AsI3F6 (P-1): calculated and measured properties

Volume. Calculations give 22.15 Å³/atom with r2SCAN+rVV10. Measurements give 24.08 Å³/atom (diffraction).